Simulation summary

When CuSO4·5H2O (space group P-1) is calculated with revTPSS, the cell volume per atom is 9.0 A^3/atom. In the lab, it shows a volume of 8.55 Å³/atom (295 K, diffraction).
When zinc chromite (space group Fd-3m) is calculated with vdW-DF3-opt2, the cell volume per atom is 10.3 A^3/atom. In the lab, ZnCr2O4 (Fd-3m) shows a volume of 10.32 Å³/atom (298 K, diffraction).
When cubic tin telluride is calculated with r2SCAN0, the cell volume per atom is 32.0 A^3/atom. Experimentally, it has a volume of 31.55 Å³/atom (diffraction).
We ran optB86b-vdW on InSmBa2Te5 (space group Cmc2_1) and found that its cell volume per atom is 36.2 A^3/atom. Experimentally, InSmBa2Te5 (Cmc21) has a volume of 35.76 Å³/atom (153 K, diffraction).
When SrLiBO3 (space group P2_1/c) is calculated with PBE+D3, the cell volume per atom is 11.7 A^3/atom. In experiments on SrLiBO3 (P21/c), the volume is 11.64 Å³/atom (diffraction).
We ran vdW-DF3-opt2 on beryllium aluminate (space group Pnma) and found that its cell volume per atom is 8.2 A^3/atom. Measurements on BeAl2O4 (Pnma) find a volume of 8.12 Å³/atom (298 K, diffraction).
We ran PET-OMat (a learned potential that was trained on PBE), at its own relaxed structure and not DFT's on Sn2Ir (space group Fm-3m) and found that its cell volume per atom is 22.2 A^3/atom. In the lab, it shows a volume of 21.22 Å³/atom (diffraction).
When K2CuIn3Se6 (space group C2/c) is calculated with vdW-DF2, the cell volume per atom is 32.3 A^3/atom. As measured, it has a volume of 28.88 Å³/atom (293 K, diffraction).
When Ba3InS4Cl (space group I4/mcm) is calculated with optB88-vdW, the cell volume per atom is 28.1 A^3/atom. Measurements on it find a volume of 27.93 Å³/atom (296 K, diffraction).
When trippkeite copper(II) metaarsenite is calculated with r2SCAN+rVV10, the cell volume per atom is 14.4 A^3/atom. When it is measured, the volume is 14.65 Å³/atom (diffraction).
When dimorphite (tetraarsenic trisulfide) (space group Pnma) is calculated with B3LYP (remark: it relaxed far from the starting structure), the cell volume per atom is 65.4 A^3/atom. In the lab, it shows a volume of 26.28 Å³/atom (diffraction).
We ran DFT (r2SCAN) on tetragonal strontium carbide and found that its cell volume per atom is 19.1 A^3/atom. Experiment gives SrC2 (I4/mmm) a volume of 19.09 Å³/atom (diffraction).
We ran r2SCAN, at 300 K with vibrations on In5RhCe (space group P4/mmm) and found that its cell volume per atom is 23.9 A^3/atom.
We ran BEEF-vdW on α-beryllium oxide and found that its cell volume per atom is 7.1 A^3/atom. In the lab, it shows a volume of 6.90 Å³/atom (diffraction).
We ran DFT-PBE on spinel CdTm2S4 and found that its cell volume per atom is 25.0 A^3/atom.
We ran BEEF-vdW on Sn5Cu6 (space group C2/c) and found that its cell volume per atom is 19.0 A^3/atom. Experimentally, Sn5Cu6 (C2/c) has a volume of 17.78 Å³/atom (diffraction).
We ran DFT-PBEsol on half-Heusler PdErSb and found that its cell volume per atom is 22.5 A^3/atom.
When CuCrO2 (space group R-3m) is calculated with revTPSS, the cell volume per atom is 10.7 A^3/atom. In the lab, it shows a volume of 10.91 Å³/atom (diffraction).
We ran vdW-DF-cx on β-uranium trioxide (space group P2_1) and found that its cell volume per atom is 15.1 A^3/atom. As measured, UO3 (Pm-3m) has a volume of 17.82 Å³/atom (diffraction).
When CuH (space group P63mc) is calculated with vdW-DF-cx, the cell volume per atom is 7.8 A^3/atom. As measured, it has a volume of 8.36 Å³/atom (diffraction).
When tetragonal sodium borohydride (space group P4_2/nmc) is calculated with optB88-vdW, the cell volume per atom is 8.9 A^3/atom.
We ran RPBE on zinc-blende GaSb (space group F-43m) and found that its cell volume per atom is 31.0 A^3/atom.
We ran DFT-PBEsol on YCu (space group Pm-3m) and found that its cell volume per atom is 20.1 A^3/atom.
We ran optB86b-vdW on cubic strontium germanate and found that its cell volume per atom is 11.2 A^3/atom. Experimentally, SrGeO3 (C2/c) has a volume of 15.91 Å³/atom (293 K, diffraction).